Calculated properties

Crystal; Space group; Case; Functional; Remark; Result; experiment
HfTi2Ta3N6; Pmm2; +0.75% uniaxial strain along [001]; PW91; -; calculated energy gap 0.00 eV; -
AlSb; F-43m; +3% uniaxial strain along [001], other dimensions held; GW (G0W0@PBE); -; calculated energy gap 1.62 eV; unstrained AlSb (F-43m): band gap = 1.6 eV (300 K)
tin lead silicide (SnPbSi); Cm, monoclinic; -; DFT-PBE; -; "density 6.053 g/cm³; average nearest-neighbor distance 2.580 Å; unit-cell parameter a 14.88 Å; lattice constant b 4.472 Å; c lattice constant 6.451 Å; angle between the a and c axes of the conventional cell 115.2 °"; -
BiSrSbO6; P312, trigonal; at a pressure of 20 GPa; DFT-PBEsol; -; hole effective mass (harmonic mean over directions) 2.582 m0; -
CuCrO2; R-3m; -; SevenNet-l3i5 (machine-learned potential); not the ground state; softest optical mode frequency at q = 0 (negative if unstable) 125.7 1/cm; -
hafnium vanadium oxide (HfVO4); P2_1, monoclinic; FM spin arrangement; DFT-PBE; -; "unit-cell parameter a 4.943 Å; lattice constant b 5.047 Å; c lattice constant 5.113 Å; density 7.750 g/cm³; average nearest-neighbor distance 1.985 Å; angle between the a and c axes of the conventional cell 99.64 °"; -
hcp Cd; P6_3/mmc, hexagonal; -; vdW-DF-C09; -; volume 20.0 Å³/atom; volume = 21.59 Å³/atom (diffraction)
yttrium gadolinium oxide (YGdO3); P3m1, trigonal; +2% axial strain in the [1-100] direction; DFT-PBEsol; -; mean transverse normal strain -0.809 %; -
ZrMoCS; P-6m2; -; DFT-PBEsol; -; density of states N(E) averaged over approximately E_F ± 0.2 eV 0.500 states/eV per atom; -
Ge5Sn; I-4m2, tetragonal; +1.5% axial strain in the [001] direction; DFT (LDA); -; "density of states N(E) averaged over approximately E_F ± 0.2 eV 0.053 states/eV per atom; energy relative to the unstrained structure 1.309 meV per atom; longitudinal stress in uniaxial tension (+) or compression (−) 1.174 GPa"; -
ordered Hf0.5Ti0.5SSe; -; freestanding sheet, +3% equibiaxial in-plane strain; DFT-PBEsol; doubtful; E_vac − E_VBM 5.83 eV; -
Na2Ga2SSe3; P3m1; -; PBE+D3(BJ); -; volume 25.3 Å³/atom; -
PVO4; Cmmm, orthorhombic; -; DFT (LDA); not the ground state; volume 8.4 Å³/atom; PVO4 (Cmcm): volume = 10.65 Å³/atom (diffraction)
zincblende ZnSe; -; -; GW (G0W0@LDA); -; calculated energy gap 2.01 eV; band gap = 2.58 eV (298 K, direct)
ordered Ba0.5Sr0.5TiO3; Fm-3m, cubic; -; DFT-PBEsol; -; volume 12.3 Å³/atom; -
vanadium oxide (V2O5); P-1, triclinic; +3% equibiaxial strain in (100); PBE+D3(BJ); -; calculated energy gap 1.42 eV; unstrained V2O5 (Pmmn): band gap = 2.3 eV